Compound & Symmetry & System & Method & Remark & Result & experimental value \\
\hline
ZnWO4 & P2/c & +2.4% uniaxial strain along [001], other dimensions held & DFT (r2SCAN) & - & strain energy 5.696 meV per atom; σ (uniaxial, tension positive) 6.780 GPa & - \\
Ti$_4$GaSn & P$\bar{6}$m2 & - & HSE03 & - & min. optical phonon freq. at Γ (imag. as negative) 98.24 cm⁻¹ & - \\
L12 AuTi$_3$ & - & - & MS-B86bl & - & density of states within about 0.2 eV of the Fermi energy 1.501 states/eV per atom; mean Fermi speed 1.897 10⁵ m/s & - \\
MgGa$_2$Te$_4$ & P$\bar{4}$2m & - & rSCAN & - & calculated band-gap energy 1.01 eV & - \\
SrPbCl$_4$ & P4/mmm & - & DFT (r2SCAN) & - & ρ 4.231 g cm⁻³; mean distance to the closest neighbouring atom 3.028 Å; cell length a 4.948 Å; cell length c 6.998 Å; average nearest-neighbor distance at the 8-coordinate Sr site 3.028 Å & - \\
rock-salt CaO & Fm$\bar{3}$m & -3% biaxial strain parallel to (111), zero out-of-plane strain & AM05 & - & strain energy 22.44 meV per atom; mean in-plane stress σ$_∥$ (positive = tensile) -9.369 GPa & - \\
ordered Hg$_{0.25}$Zn$_{0.75}$S & Cm & - & DFT (r2SCAN) & - & min. optical phonon freq. at Γ (imag. as negative) 30.82 cm⁻¹ & - \\
YFe2Si2 & Fmmm & - & DFT (PBEsol) & - & cell volume per atom 14.5 Å³ per atom & - \\
alpha-AgGaO$_2$ & R$\bar{3}$m & - & MACE-MPA-0 (machine-learned potential) & - & cell volume per atom 12.6 Å³ per atom & AgGaO2 (Pna21): volume 13.59 Å³/atom (293 K, diffraction) \\
Rb2LiBiCl6 & Fm-3m & - & hybrid DFT (HSE06) & - & cell volume per atom 29.3 Å³ per atom & - \\
Ba$_2$YTaO$_6$ & C2/m & - & hybrid DFT (HSE06) & - & heat of formation -3.30 eV atom⁻¹ & - \\
Ba$_4$Te$_3$O & Pm$\bar{3}$m & - & WC & - & calculated smallest valence-to-conduction band gap at the same k-point 0.951 eV & - \\
Ti3SSe5 & P3m1 & - & r2SCAN+D3(BJ) & - & cell volume per atom 21.4 Å³ per atom & - \\
ScTaO4 & I41/amd & - & hybrid DFT (HSE06) & - & ρ 6.109 g cm⁻³; mean distance to the closest neighbouring atom 1.882 Å; cell length a 6.890 Å; cell length c 6.639 Å; average nearest-neighbor distance at the 4-coordinate Ta site 1.841 Å & - \\
Li$_2$MnSnSe$_4$ & I$\bar{4}$ & +3% biaxial strain parallel to (001), zero out-of-plane strain & DFT (PBEsol) & - & magnetic moment per atom 0.00 μB/atom & - \\
Nb$_4$AuAlC$_2$ & P$\bar{6}$m2 & - & optB88-vdW & doubtful: it includes the strain energy of another functional's geometry & heat of formation -0.51 eV atom⁻¹ & - \\